Computed values

m-HfO₂ / PET-OMat-S (machine-learned potential) / bulk modulus 209 GPa [experiment: bulk modulus = 195 GPa (X-ray diffraction under pressure)]
TiOF (space group R3̄m), (0001) biaxial strain, ε = -0.5% / AM05 / magnetic moment per atom 0.3 μ_B/atom
Sr₂In₃As₃ (space group P4mm) / PBE+D2 (remark: doubtful) / DOS within ~0.2 eV of EF 0.271 states/eV per atom
RbO₃Br (space group R3m), constrained to the CsO₃Br lattice / GGA-PBE / conduction-band effective mass 1.04 m_e
Pb4Mg4S7Se (space group Cm), +0.5% biaxial strain in the (100) plane / CHGNet 0.3.0 (machine-learned potential) (remark: doubtful: it relaxed to a cell whose proportions differ from the given one's by over 8%) / volume per atom 28 Å3/atom
AlB2-type TaB2 (space group P6/mmm) / GGA-PBE / volume per atom 9 Å3/atom [experiment: volume = 8.81 Å³/atom (diffraction)]
Zn₂VAsO₇ (space group C2/m), C2/m configuration, 0% heteroatomic pairs / PBE+U (remark: doubtful: it includes the strain energy of another functional's geometry) / ΔE vs. Cm order 12.25 meV atom⁻¹
TiSnSe₄, two-dimensional structure, biaxial in-plane strain ε = +2.4% / DFT-LDA (remark: doubtful) / DOS within ~0.2 eV of EF 0.225 states/eV per atom